At the HSEsol level, B2NP [Amm2] (-1.5% uniaxial strain along [100]) shows a calculated minimum direct band gap of 1.921 eV. At the GLLB-SC level, rock-salt magnesium monosulfide [Fm-3m] shows a calculated minimum direct band gap of 6.344 eV. At the DFT (PBEsol) level, cubic barium difluoride shows a calculated minimum direct band gap of 6.952 eV. As measured, it has a smallest direct gap of 11.0 eV (fluorite, single crystal, Γ15-Γ1 interband transition, above exciton peak, reflection spectra). According to GW (G0W0 from PBE), BP (boron monophosphide) [F-43m] (on the lattice of BAs) has a calculated minimum direct band gap of 4.130 eV. As measured, BP (F-43m) has a smallest direct gap of 4.25 eV (film, photo- and electroreflectance). According to DFT (PBEsol), defect chalcopyrite zinc gallium sulfide has a calculated minimum direct band gap of 2.361 eV. According to r2SCAN meta-GGA, double perovskite caesium sodium bismuth chloride (on the lattice of Cs2AgBiCl6) has a calculated minimum direct band gap of 4.378 eV. At the HSE06@PBE level, Li3As (trilithium arsenide) [P6_3/mmc] (on the lattice of Li3P) shows a calculated minimum direct band gap of 2.817 eV. At the DFT (PBEsol) level, cubic zinc(II) sulfide (-2% biaxial strain in the (001) plane) shows a calculated minimum direct band gap of 2.102 eV. Measurements on unstrained ZnS (cubic, F-43m) find a band gap of 3.67 eV (298 K). According to GW (G0W0 from PBEsol), antifluorite dilithium selenide has a calculated minimum direct band gap of 5.033 eV. At the TASK level, KZnSb [P-6m2] (+4.5% biaxial strain in the (0001) plane, other dimensions held) shows a calculated minimum direct band gap of 1.006 eV. According to DFT (PBE), rutile MgF2 [P42/mnm] has a calculated minimum direct band gap of 6.814 eV. Experiment gives MgF2 (P42/mnm) a band gap of 12.2 eV. According to DFT-LDA, B3 beryllium selenide (-1.5% uniaxial strain along [111]) has a calculated minimum direct band gap of 4.338 eV. As measured, unstrained BeSe (zincblende, F-43m) has a smallest direct gap of 5.5 eV (direct gap at zone centre).